Calculated properties

SevenNet-0+D3(BJ) (machine-learned potential) predicts that ScSiTe3 [R-3] has a volume of 28.2 Å³/atom.

PET-OMAD-S (machine-learned potential) predicts that ordered GaP0.875Sb0.125 [I-42m] (biaxial ε∥ = +1.6%, (001) plane) has an energy relative to the unstrained cell of 3.724 meV/atom and a mean in-plane stress, positive in tension of 1.737 GPa.

r²SCAN+rVV10 gives TiPtSe2Te2 [Cm] a calculated band gap of 0.00 eV.

HSE06 predicts that Y2S2Te [P-3m1] has a calculated smallest direct gap of 2.891 eV and a hole mass (harmonic mean over directions) of 0.391 m_e.

SOGGA11 predicts that Ti5Pb [Cmmm] has a volume of 19.1 Å³/atom.

HSE06 predicts that RuCo4Ni5 [P3m1] has a magnetic moment of 1.25 μB/atom.

PBEsol predicts that cesium hexafluoromanganate(IV) [P-3m1] has a magnetic moment of 0.33 μB/atom.

PBEsol gives Ga4NbO8 [C2/m] a density of states within about 0.4 eV of the Fermi level of 0.157 states/eV per atom.

vdW-DF2 predicts that V3PdCu [I4mm] (biaxial ε∥ = -3%, (001) plane) has a density of states within about 0.2 eV of the Fermi level of 0.957 states/eV per atom.

rVV10 gives C8H6O4 [P-1] (at 4 GPa) a lowest optical phonon at the zone centre (negative if imaginary) of 81.66 cm⁻¹.

PBEsol gives ZrCo6P4 [P-6m2] ((10-10) in-plane biaxial strain of +2.4%, no out-of-plane cell relaxation) a density of states within about 0.4 eV of the Fermi level of 0.717 states/eV per atom, an energy relative to the unstrained cell of 21.33 meV/atom and a mean in-plane stress, positive in tension of 12.16 GPa.

CHGNet 0.3.0 (machine-learned potential) gives Y2VAsO8 [I-4] a volume of 12.2 Å³/atom.

PET-OMat-S (machine-learned potential) gives AgCuAu3Sn3 [P3m1] a formation energy of -0.10 eV/atom.

HSE06 gives ZrTa3Pt2Ge4 [Cm] ([001] axis strained uniaxially by -1%) a volume of 16.7 Å³/atom.

PET-OMat-S (machine-learned potential) gives VWIr10 [Imm2] a lowest optical phonon at the zone centre (negative if imaginary) of 106.8 cm⁻¹.

MN12-L gives Ta2Ir [I4/mmm] (+2% uniaxial strain along [001]) a density of states within about 0.2 eV of the Fermi level of 0.894 states/eV per atom and a mean Fermi velocity of 4.073 10⁵ m/s.

PBEsol gives Cs2GeCl5Br [I4mm] (-1.5% uniaxial strain along [001]) (remark: doubtful) a hole mass (harmonic mean over directions) of 1.310 m_e.

PBEsol gives Cd5S3SeTe [R3m] (at 4 GPa) a calculated band gap of 0.00 eV.

HSE06+D3(BJ) gives InSbS3 [P3m1] (remark: doubtful: it includes the strain energy of another functional's geometry) a formation energy of -0.56 eV/atom.

PBEsol predicts that RuCo5Cu2 [Immm] (+4.5% shear strain between [001] and [100]) has a magnetic moment of 1.03 μB/atom.

Stillinger-Weber (force field) gives Cd3ZnSSe3 [P3m1] ([1-100] axis strained uniaxially by +0.75%) an energy relative to the unstrained cell of 0.399 meV/atom and a uniaxial stress, positive in tension of 0.668 GPa.

PBEsol predicts that FePt2Ga [I4/mmm] ([001] axis strained uniaxially by +2%) has a uniaxial stress, positive in tension of 3.509 GPa.

MACE-MPA-0 (machine-learned potential) predicts that TiTaPt2AlCu3 [Pmm2] has a formation energy of -0.37 eV/atom.

PET-OMAD-S (machine-learned potential) predicts that SrYNaSe3 [Cmcm] (remark: without LO-TO splitting) has a highest zone-center phonon of 277 cm-1.

AM05 gives Ca3GeO5 [P-43m] a hole mass (harmonic mean over directions) of 2.027 m_e.

PET-OMAD-S (machine-learned potential) gives PtPd3Te2Se6 [P1] a formation energy of -0.35 eV/atom.

r²SCAN gives Zn2CuGaSe4 [Amm2] an energy relative to the I-42m order of 45.52 meV/atom.

HSEsol predicts that Cr3GaC2 [P63/mmc] (+1% uniaxial strain along [11-20], other dimensions held) has a density of states within about 0.4 eV of the Fermi level of 0.291 states/eV per atom, a spin polarisation near the Fermi level of 28.00 % and a largest spin moment on one atom of 2.156 μB.

HSE06 predicts that Pb2AlNbO6 [Fm-3m] has a volume of 12.0 Å³/atom.

HSE06+D3 predicts that C4H5BrN2O [P-1] has a volume of 11.3 Å³/atom. Experimentally, it has a volume of 11.53 Å³/atom (293 K, diffraction).

HSE06 predicts that PdNi2InSb [P3m1] (remark: without LO-TO splitting) has a highest zone-center phonon of 272 cm-1.

r²SCAN predicts that Ru4CoPtAl6 [P4/mmm] (biaxial ε∥ = -0.5%, (001) plane) has a lattice constant a of 2.968 Å, a lattice constant c of 17.76 Å, a density of 8.703 g/cm³, a mean distance to the nearest neighbour of 2.544 Å, a shortest distance from Pt to its first shell of neighbours of 2.662 Å and a longest distance from Pt to its first shell of neighbours of 3.008 Å.